First-principles data

We ran PBE on platinum(IV) sulfide (Fd-3m, cubic) (keeping the SnS2 lattice) and found that its average nearest-neighbor distance is 2.448 Å and its ⟨dNN⟩ (Pt site, 6-fold coordination) is 2.448 Å.
We ran PBEsol on GeZr2O6 (C222, orthorhombic) and found that its E_f is -2.70 eV per atom.
When Pt2Pd3Ge2Sn3 (P3m1, trigonal) is calculated with PET-OMat-S (machine-learned potential), the K0 is 81 GPa.
When BaPbSn2O6 (I-42m, tetragonal) (biaxially strained by +3% in the (001) plane) is calculated with rVV10, the calculated lowest direct band-gap energy E_dir is 0.879 eV.
When arsenic(III) chloride (R-3, rhombohedral) (at 1 GPa) is calculated with LDA (remark: doubtful: it relaxed to a cell whose proportions differ from the given one's by over 8%), the hole conductivity effective mass (directional harmonic mean) is 2.779 m_e.
We ran LAK on PbNdZnTaO6 (F-43m, cubic) and found that its magnetic moment is 0.32 μB/atom.
When BiSbSe3 (R3m, rhombohedral) is calculated with PET-OMAD-S+D3(BJ) (machine-learned potential), the Hill shear modulus is 24.69 GPa, the Young's modulus E in the Hill approximation is 63.49 GPa, the C11 is 81.50 GPa, the C12 is 27.39 GPa, the C13 is 39.30 GPa and the C33 is 69.75 GPa.
When ordered Sn0.75Ge0.25O2 (C2/m, monoclinic) (biaxially strained by -3% in the (001) plane) is calculated with PBEsol, the me* is 0.22 m_e.
When SnSSe (P-3m1, trigonal) (keeping the ZrSSe lattice) is calculated with LDA, the calculated band-gap energy is 0.31 eV. Experimentally, SnSSe (alloy, P-3m1) has a band gap of 1.59 eV (nanostructure, diffuse reflectance).
When TiCrO2 (P-3m1, trigonal) is calculated with PBE (remark: doubtful), the magnetic moment is 1.02 μB/atom.
We ran LDA on ordered Ge0.5Sn0.5S0.5Se0.5 (R3m, rhombohedral) (biaxially strained by +2% in the (0001) plane) and found that its average volume per atom is 22.7 A^3/atom.
When Ho2O2Se (P-3m1) is calculated with LAK, the maximum spin magnetic moment on a single atom is 3.865 μ_B. In the lab, it shows an ordered moment of 9.3 μB (for Ho, 1.5 K).
When ordered Sn0.5Ge2.5Pb2 (Imm2, orthorhombic) is calculated with PET-OMat-S (machine-learned potential), the K0 is 38 GPa.
We ran revPBE+D3(BJ) on wurtzite H4NF and found that its K0 is 33 GPa.
When WO3 (Pm-3m) (+2% biaxial strain in the (001) plane) is calculated with PBEsol, the calculated lowest direct band-gap energy E_dir is 1.451 eV. Experiment gives unstrained WO3 (P21/c) a smallest direct gap of 3.5 eV (direct optical gap, photoelectrochemical).
When YScAl2N4 (P2/m, monoclinic) is calculated with SevenNet-l3i5 (machine-learned potential), the K0 is 184 GPa.
We ran PBE+D3 on InGaAl2P4 (R3m) (+1.5% biaxial strain in the (10-10) plane) and found that its average volume per atom is 22.6 A^3/atom.
We ran SevenNet-0 (machine-learned potential) on ordered Ga0.6Al0.4Sb (Imm2, orthorhombic) and found that its E_f is -0.16 eV per atom.
When pentatitanium trisilicide (P63/mcm, hexagonal) is calculated with WC (remark: doubtful: it includes the strain energy of another functional's geometry), the E_f is -0.81 eV per atom. Measurements on it find a formation enthalpy of -138.4 kcal/mol (298 K).
When ordered Ge0.5SiSn0.5C (P3m1, trigonal) (uniaxially strained by +1.6% along [11-20]) is calculated with PBE, the density of states N(E) averaged over approximately EF ± 0.4 eV is 0.118 states/eV per atom.
We ran PBE on TiNbCu2 (Pmm2, orthorhombic) (at 4 GPa) and found that its maximum distance from Nb to its first-shell neighbors is 2.800 Å and its (V − V0)/V0 is -2.848 %.
When lithium hexafluoroarsenate (R-3, rhombohedral) (uniaxially strained by -1% along [11-20]) is calculated with LDA, the calculated band-gap energy is 4.75 eV.
We ran PBE+U on Ba2SrTi3O9 (Cmmm, orthorhombic) (at 4 GPa) and found that its me* is 0.64 m_e.
When SrSe (Fm-3m) (+3.6% shear strain between [001] and [110]) is calculated with LDA (remark: without LO-TO splitting), the highest phonon wavenumber at q = 0 (without LO–TO splitting) is 145 cm^-1. Experimentally, unstrained SrSe (Fm-3m) has a zone-centre TO phonon of 141 cm⁻¹.
When wurtzite magnesium telluride (biaxially strained by -1.2% in the (0001) plane) is calculated with LDA, the calculated lowest direct band-gap energy E_dir is 2.227 eV. In experiments on unstrained MgTe (β, wurtzite, P63mc), the band gap is 3.49 eV (direct).
When HfCrC2 (R-3m, rhombohedral) is calculated with r²SCAN, the average volume per atom is 10.7 A^3/atom.
When In5AlP5As (P3m1, trigonal) (uniaxially strained by +1.6% along [1-100]) is calculated with PBEsol, the me* is 0.05 m_e.
When zincblende zinc sulphide (F-43m, cubic) (biaxially strained by -0.75% in the (110) plane) is calculated with PET-OMat-S (machine-learned potential), the E(ε) − E(0) is 0.947 meV atom⁻¹ and the average in-plane stress (tensile positive) is -1.025 GPa.
We ran LDA on titanium orthosilicate (P-421m, tetragonal) (remark: doubtful: it includes the strain energy of another functional's geometry) and found that its E_f is -3.26 eV per atom.
When fluorite-type CoSi2 (Fm-3m) (+1.2% biaxial strain in the (001) plane) is calculated with PW91, the calculated band-gap energy is 0.00 eV.
We ran HSE06+D3(BJ)-ATM on akimotoite (magnesium metasilicate) (biaxially strained by +3% in the (0001) plane) and found that its calculated lowest direct band-gap energy E_dir is 7.125 eV. As measured, unstrained MgSiO3 (enstatite, Pbca) has a band gap of 8.8 eV (300 K, normal-incidence specular reflectance).
When TiPt2Se6 (P-3m1, trigonal) ((0001) plane strained biaxially by +2.4%, remaining dimensions unchanged) is calculated with PBE+D3(BJ), the calculated band-gap energy is 0.00 eV.